Computed values

Calculations on metacinnabar (mercury sulfide) with DFT-PBE yield a shear modulus (VRH average) of 11.95 GPa, a Young's modulus (Voigt–Reuss–Hill average) of 33.37 GPa, an elastic stiffness constant C44 of 19.34 GPa, a polycrystalline transverse sound velocity of 1.295 km/s and an elastic-constant Debye temperature TD of 145.2 K. Experiment gives it a C44 of 26.4 GPa (β, 300 K). Experiment gives HgS (cinnabar, P3121) a transverse speed of sound of 1.27 km/s. Experiment gives HgS (phase not stated) a Debye temperature of 152 K (calorimetric, extrapolated to 0 K).
Calculations on indium nitride (InN) [P6_3/mmc, hexagonal] with DFT-PBEsol (remark: doubtful) yield a shear modulus (VRH average) of 41.47 GPa, a Young's modulus (Voigt–Reuss–Hill average) of 114.8 GPa and a Poisson's ratio (Voigt–Reuss–Hill average) of 0.385.
Calculations on wolframite-type gallium tantalate with MACE-MPA-0 (machine-learned potential) yield a shear modulus (VRH average) of 81.20 GPa, a Young's modulus (Voigt–Reuss–Hill average) of 212.6 GPa, a Poisson's ratio (Voigt–Reuss–Hill average) of 0.309, a longitudinal acoustic velocity (polycrystalline average) of 6.088 km/s, a polycrystalline transverse sound velocity of 3.201 km/s and an elastic-constant Debye temperature TD of 479.3 K.
Calculations on alpha-Sn [Fd-3m] with DFT-PBE yield a shear modulus (VRH average) of 20.50 GPa, a Young's modulus (Voigt–Reuss–Hill average) of 51.64 GPa, an elastic stiffness constant C11 of 55.03 GPa, an elastic stiffness constant C12 of 26.16 GPa, an elastic stiffness constant C44 of 25.93 GPa and a Poisson's ratio (Voigt–Reuss–Hill average) of 0.260. Measurements on Sn (Fd-3m) find a C11 of 69 GPa (gray tin, 300 K), a C12 of 29.3 GPa (inelastic neutron scattering) and a C44 of 36.2 GPa (gray tin, 300 K). Measurements on Sn (I41/amd) find a Poisson's ratio of 0.36. Measurements on Sn (body-centred tetragonal, I41/amd) find a Young's modulus of 55 GPa. Measurements on Sn (β, I41/amd) find a shear modulus of 18 GPa.
Calculations on cesium strontium bromide (CsSrBr3) [Pm-3m, cubic] (constrained to the CsCaBr3 lattice) with DFT-PBE yield a shear modulus (VRH average) of 10.91 GPa, a Young's modulus (Voigt–Reuss–Hill average) of 29.16 GPa, an elastic stiffness constant C11 of 67.98 GPa, an elastic stiffness constant C12 of 10.45 GPa and an elastic stiffness constant C44 of 4.92 GPa.
With SevenNet-l3i5 (machine-learned potential), we obtain for Li2NbBiO6 [R3, rhombohedral] a shear modulus (VRH average) of 19.00 GPa, a Young's modulus (Voigt–Reuss–Hill average) of 52.11 GPa, an elastic stiffness constant C11 of 156.2 GPa, an elastic stiffness constant C12 of 85.04 GPa, an elastic stiffness constant C13 of 20.36 GPa and an elastic stiffness constant C33 of 91.72 GPa.
With PET-OMAD-S+D3(BJ) (machine-learned potential), we obtain for In2PI [R3m, rhombohedral] a shear modulus (VRH average) of 11.21 GPa, a Young's modulus (Voigt–Reuss–Hill average) of 29.26 GPa, an elastic stiffness constant C11 of 52.33 GPa, an elastic stiffness constant C12 of 19.49 GPa, an elastic stiffness constant C13 of 8.95 GPa and an elastic stiffness constant C33 of 47.44 GPa.
With MACE-MPA-0 (machine-learned potential), we obtain for Mg5Cd2O7 [R-3m, rhombohedral] a shear modulus (VRH average) of 79.26 GPa, a Young's modulus (Voigt–Reuss–Hill average) of 200.6 GPa, an elastic stiffness constant C11 of 255.4 GPa, an elastic stiffness constant C12 of 85.79 GPa, an elastic stiffness constant C13 of 80.34 GPa and an elastic stiffness constant C33 of 280.3 GPa.
With DFT (r2SCAN), we obtain for CsBa2AsBr2 [P-6m2] a shear modulus (VRH average) of 11.25 GPa, a Young's modulus (Voigt–Reuss–Hill average) of 28.84 GPa, an elastic stiffness constant C11 of 36.56 GPa, an elastic stiffness constant C12 of 17.67 GPa and an elastic stiffness constant C13 of 12.02 GPa.
Calculations on KMnH3 [Pm-3m, cubic] with DFT-PBEsol yield a shear modulus (VRH average) of 39.04 GPa, a Young's modulus (Voigt–Reuss–Hill average) of 93.03 GPa, an elastic stiffness constant C11 of 91.96 GPa, an elastic stiffness constant C12 of 29.36 GPa, an elastic stiffness constant C44 of 45.26 GPa and a maximum atom-resolved spin moment of 3.713 Bohr magnetons.
With EAM (force field), we obtain for Fe2PdNi [P3m1] a shear modulus (VRH average) of 41.21 GPa, a Young's modulus (Voigt–Reuss–Hill average) of 112.0 GPa, an elastic stiffness constant C11 of 200.9 GPa, an elastic stiffness constant C12 of 131.3 GPa, an elastic stiffness constant C13 of 76.90 GPa and an elastic stiffness constant C33 of 217.4 GPa.
With Stillinger-Weber (force field), we obtain for ordered HgS0.8Se0.2 [R3m, rhombohedral] a shear modulus (VRH average) of 22.96 GPa, a Young's modulus (Voigt–Reuss–Hill average) of 61.59 GPa, an elastic stiffness constant C11 of 98.52 GPa, an elastic stiffness constant C12 of 49.86 GPa, an elastic stiffness constant C13 of 46.09 GPa and an elastic stiffness constant C33 of 101.6 GPa.
Calculations on ordered Hg0.25Mg0.75S0.5Se0.5 [Cmm2, orthorhombic] with PET-OMat-S (machine-learned potential) yield a shear modulus (VRH average) of 16.13 GPa, a Young's modulus (Voigt–Reuss–Hill average) of 43.52 GPa, a Poisson's ratio (Voigt–Reuss–Hill average) of 0.349, a longitudinal acoustic velocity (polycrystalline average) of 4.182 km/s, a polycrystalline transverse sound velocity of 2.014 km/s and an elastic-constant Debye temperature TD of 227.9 K.
With PBE+D3(BJ), we obtain for B4N3P [P-6m2] a shear modulus (VRH average) of 59.51 GPa, a Young's modulus (Voigt–Reuss–Hill average) of 150.1 GPa, an elastic stiffness constant C11 of 614.2 GPa, an elastic stiffness constant C12 of 208.8 GPa and an elastic stiffness constant C13 of -3.21 GPa.
With optB88-vdW, we obtain for zirconium silicon sulfide (ZrSiS) [P4/nmm, tetragonal] a shear modulus (VRH average) of 88.60 GPa, a Young's modulus (Voigt–Reuss–Hill average) of 216.5 GPa, an elastic stiffness constant C11 of 251.0 GPa, an elastic stiffness constant C12 of 72.08 GPa, an elastic stiffness constant C13 of 77.78 GPa and an elastic stiffness constant C33 of 213.0 GPa.
Calculations on LiCuIn2S4 [I-4, tetragonal] with PET-OMAD-S (machine-learned potential) yield a shear modulus (VRH average) of 19.92 GPa, a Young's modulus (Voigt–Reuss–Hill average) of 53.18 GPa, an elastic stiffness constant C11 of 67.60 GPa, an elastic stiffness constant C12 of 44.79 GPa, an elastic stiffness constant C13 of 46.59 GPa and an elastic stiffness constant C33 of 71.59 GPa.
With PET-MAD-S 1.6 (machine-learned potential), we obtain for LuIn2Si [P4/mmm, tetragonal] a shear modulus (VRH average) of 30.67 GPa, a Young's modulus (Voigt–Reuss–Hill average) of 79.90 GPa, an elastic stiffness constant C11 of 116.2 GPa, an elastic stiffness constant C12 of 50.69 GPa, an elastic stiffness constant C13 of 45.67 GPa and an elastic stiffness constant C33 of 94.92 GPa.
Calculations on ordered Al0.2Sc0.4In0.4N [R3m, rhombohedral] with PET-OMAD-S+D3(BJ) (machine-learned potential) yield a shear modulus (VRH average) of 118.3 GPa, a Young's modulus (Voigt–Reuss–Hill average) of 299.4 GPa, an elastic stiffness constant C11 of 387.0 GPa, an elastic stiffness constant C12 of 136.3 GPa, an elastic stiffness constant C13 of 115.3 GPa and an elastic stiffness constant C33 of 409.1 GPa.
With DFT-PBEsol, we obtain for silicon (Si) a shear modulus (VRH average) of 61.77 GPa, a Young's modulus (Voigt–Reuss–Hill average) of 151.3 GPa, an elastic stiffness constant C11 of 154.8 GPa, an elastic stiffness constant C12 of 59.96 GPa and an elastic stiffness constant C44 of 73.72 GPa. Experimentally, it has a shear modulus of 67 GPa (polycrystal, 298 K), a Young's modulus of 161 GPa (polycrystal, polysilicon), a C11 of 166 GPa (diamond, ultrasonic wave propagation), a C12 of 63.9 GPa (diamond cubic, single crystal, 300 K, picosecond acoustics phonon imaging) and a C44 of 79.57 GPa (single crystal, 298 K).
With DFT-PBE, we obtain for boron nitride (BN) [F-43m, cubic] a shear modulus (VRH average) of 383.2 GPa, a Young's modulus (Voigt–Reuss–Hill average) of 856.6 GPa, an elastic stiffness constant C11 of 780.1 GPa, an elastic stiffness constant C12 of 170.2 GPa and an elastic stiffness constant C44 of 446.5 GPa. As measured, it has a shear modulus of 409 GPa (cubic), a Young's modulus of 900 GPa (cubic), a C11 of 820 GPa (cubic, 298 K), a C12 of 190 GPa (cubic, 298 K) and a C44 of 480 GPa (cubic).
Calculations on CoNi3Si2 [P-3m1, trigonal] with PET-OMat-S (machine-learned potential) yield a shear modulus (VRH average) of 63.51 GPa, a Young's modulus (Voigt–Reuss–Hill average) of 173.2 GPa, an elastic stiffness constant C11 of 344.4 GPa, an elastic stiffness constant C12 of 223.3 GPa, an elastic stiffness constant C13 of 111.1 GPa and an elastic stiffness constant C33 of 340.8 GPa.
Calculations on zincblende cadmium oxide with DFT-PBEsol yield a shear modulus (VRH average) of 15.77 GPa, a Young's modulus (Voigt–Reuss–Hill average) of 45.04 GPa, an elastic stiffness constant C11 of 113.3 GPa, an elastic stiffness constant C12 of 100.6 GPa, an elastic stiffness constant C44 of 28.45 GPa and a Poisson's ratio (Voigt–Reuss–Hill average) of 0.428.
With DFT (LDA), we obtain for zirconium silicon telluride (ZrSiTe) [P4/nmm, tetragonal] (remark: doubtful) a shear modulus (VRH average) of 65.97 GPa, a Young's modulus (Voigt–Reuss–Hill average) of 160.5 GPa, an elastic stiffness constant C11 of 214.0 GPa, an elastic stiffness constant C12 of 61.27 GPa, an elastic stiffness constant C13 of 72.80 GPa and an elastic stiffness constant C33 of 88.62 GPa.
Calculations on tin telluride (SnTe) [Fm-3m, cubic] (constrained to the GeTe lattice) with PET-MAD-S 1.6 (machine-learned potential) yield a shear modulus (VRH average) of 28.81 GPa, a Young's modulus (Voigt–Reuss–Hill average) of 79.05 GPa, an elastic stiffness constant C11 of 253.5 GPa, an elastic stiffness constant C12 of 27.57 GPa, an elastic stiffness constant C44 of 5.62 GPa and a Poisson's ratio (Voigt–Reuss–Hill average) of 0.372.